Computed values

1. Pt-Sn-Bi compound Pt$_2$SnBi (#187): linear response in r2SCAN electron-phonon coupling parameter λ$_{el}$-ph 0.45
2. half-Heusler PdYSb: Boltzmann equation in r2SCAN Wigner coherence term as a fraction of the total lattice thermal conductivity at room temperature (r2SCAN, Boltzmann transport) 1.00 %, max/min LTC anisotropy at room temperature (DFT-r2SCAN + BTE) 1.00, worst-direction phonon thermal conductivity k$_{ph}$ at room temperature (Boltzmann transport, r2SCAN) 7.14 W/m-K, mean fractional phonon linewidth at room temperature from r²SCAN Boltzmann transport calculations 0.60 %, r²SCAN-calculated mean κ$_{ph}$ at room temperature 7.14 W/m-K; vs experiment: thermal conductivity 2.4 W/(m K) (300 K, lattice part)
3. Sc-Zr-Ag compound Sc$_2$ZrAg (#123): r2SCAN ρ 5.49 g/cc, energy relative to competing phases 30 meV per atom, N(E$_F$) 0.99 per eV per atom
4. Ba-Bi compound Ba$_2$Bi (#139), (110) facet: r2SCAN+rVV10 surface energy γ 0.6 J/m^2